FePt2Hg [P4/mmm] by PBEsol+DMFT => long-time d-shell moment in the paramagnet (maximum over sites) 2.851 Bohr magnetons, maximum instantaneous local moment of a d shell 3.003 Bohr magnetons
Sr2Pd2Ag [C2/m] by GGA-PBEsol => near-Fermi-level density of states (DOS, window half-width ≈ 0.4 eV) 0.377 states/eV per atom
MoTaSe4 [P-6m2] by r2SCAN+D3(BJ) => formation energy -0.83 eV atom⁻¹
ordered Ga0.4Al0.6As [Cm], ε_[100] = -0.8%, uniaxial by DFT-LDA => strain energy 0.581 meV atom⁻¹, uniaxial stress (tension positive) -1.046 GPa
Pt [R-3m] by GGA-PBEsol => near-Fermi-level density of states (DOS, window half-width ≈ 0.2 eV) 1.843 states/eV per atom, average Fermi velocity 3.486 10⁵ m/s, direction-averaged Drude plasma frequency 7.411 eV, intraband plasma energy for polarisation parallel to the basal plane 7.848 eV, ħω_p,c 6.446 eV, direction-averaged resistivity scaling figure of merit (ρ_0λ) 4.303 10⁻¹⁶ Ω m² [lab value: Pt (Fm-3m): plasma energy = 5.1 eV; Pt (fcc, Fm-3m): plasma energy = 5.15 eV (optical)]
HfPbO4 [Cmmm] by DFT-LDA => atomic volume 12.9 Å^3/atom
half-Heusler TiIrSb [F-43m] by PET-OMAD-S+D3(BJ) (machine-learned potential) => bulk modulus K 144 GPa
Cs2KCuF6 [Fm-3m] by MACE-MPA-0 (machine-learned potential) (remark: without LO-TO splitting) => highest-frequency Γ mode without LO–TO splitting 448 cm^-1
cubic perovskite CaSnO3 by PET-MAD-S 1.6 (machine-learned potential) => atomic volume 13.0 Å^3/atom [lab value: volume = 10.97 Å³/atom (diffraction)]
CuBSSe [I2_12_12_1] by r2SCAN+D4 => ε(0) 9.5
BeHg4SSe4 [R3m] by optB86b-vdW (remark: doubtful: it includes the strain energy of another functional's geometry) => formation energy -0.21 eV atom⁻¹
Zr3RhZn3Ge2 [P-62m] by PET-MAD-S 1.6 (machine-learned potential) => atomic volume 17.0 Å^3/atom
La2CuPS5 [Ima2] by HSE => calculated density 4.712 g/cc, average nearest-neighbor distance ⟨d_NN⟩ 2.332 Å, lattice parameter a 13.00 Å, length of lattice vector b 7.507 Å, c lattice constant 7.696 Å, P-site bond length averaged over the 4 nearest neighbours 2.397 Å
Na2CaSnSTe3 [Cm], +3% biaxial strain in the (100) plane by HSE => computed band-gap energy 1.72 eV
Mg3Zr4Al [P4/mmm] by HSE => lowest optical-branch frequency at the BZ center (negative for an imaginary mode) 82.40 cm^-1
MgNaAgSnS4 [I-4] by GGA-PBEsol => atomic volume 24.4 Å^3/atom
CdN6 [C2], +2.4% uniaxial strain along [100] by TASK => computed lowest direct bandgap 3.330 eV
AuIn2 [Fm-3m], under biaxial strain of +1% in the (110) plane by MACE-MPA-0 (machine-learned potential) => lowest optical-branch frequency at the BZ center (negative for an imaginary mode) 101.7 cm^-1
CdGa2O4 [P-42m] by PET-OMAD-S (machine-learned potential) (remark: without LO-TO splitting) => highest-frequency Γ mode without LO–TO splitting 662 cm^-1
NbRhNi4 [F-43m] by r2SCAN+rVV10 => atomic volume 11.9 Å^3/atom
Lu3AlC2F4 [Cm] by GGA-PBEsol => lowest optical-branch frequency at the BZ center (negative for an imaginary mode) -185.9 cm^-1, average electronic part of the relative permittivity 5.974, polarization-averaged long-wavelength refractive index 2.444
CdZn5S4Se2 [P3m1], applied [11-20]–[1-100] shear of +2.25% by GGA-PBEsol (remark: without LO-TO splitting) => highest-frequency Γ mode without LO–TO splitting 332 cm^-1
CaLa2PtAl3Ge2 [Amm2] by MS-PBEl => atomic volume 21.9 Å^3/atom
LaAlO3 [Imma] by r²SCAN => ε(0) 26.8 [lab value: LaAlO3 (phase not stated): static permittivity = 24.2 (single crystal, 77 K)]